Calculated properties

Q: What does PET-OMAD-S (machine-learned potential) give for Hf3Zr2C2N3 in Cm, no. 8 (+1.5% equibiaxial strain in (100))?
A: The average volume per atom is 12.1 Å3/atom.

Q: What does DFT (PBEsol) give for α-quartz SiO2 in P3121, no. 152 (uniaxial strain ε = -2% along [0001])?
A: The average volume per atom is 12.7 Å3/atom.
Experimentally, unstrained SiO2 (P3221) has a volume of 12.57 Å³/atom (diffraction).